Simulation summary

paramelaconite (Cu4O3), [100] axis strained uniaxially by +1.5% by r2SCAN meta-GGA => volume per atom 11.9 Å^3/atom [experiment: unstrained Cu4O3 (I41/amd): volume = 12.09 Å³/atom (diffraction)]
K2UO4 (I4/mmm), +2% (100) biaxial strain by r2SCAN meta-GGA => E_strained − E_unstrained 6.319 meV per atom, mean in-plane stress σ_∥ (positive = tensile) 2.688 GPa
CrPd3 (I4/mmm), (001) plane strained biaxially by -2.4%, remaining dimensions unchanged by r2SCAN meta-GGA => electronic density of states near the Fermi level (within about 0.2 eV) 1.165 states/eV per atom, spin polarisation near the Fermi level 65.50 %, maximum atom-resolved spin moment 3.425 μB
LiLuH4 (I4_1/a) by DFT (PBEsol) => volume per atom 9.8 Å^3/atom
UFeGa5 (P4/mmm) by DFT (PBEsol) => volume per atom 16.6 Å^3/atom
LiF2H (R-3m), +3% (11-20) biaxial strain by DFT (PBEsol) => volume per atom 8.8 Å^3/atom
Y2Si2O7 (P2_1/m) by DFT (PBEsol) => theoretical VBM–CBM gap 5.18 eV
MgIrSn2 (Cmcm), +1.5% uniaxial strain along [001] by PET-OMat-S (machine-learned potential) => E_strained − E_unstrained 1.473 meV per atom, uniaxial stress (tension positive) 1.515 GPa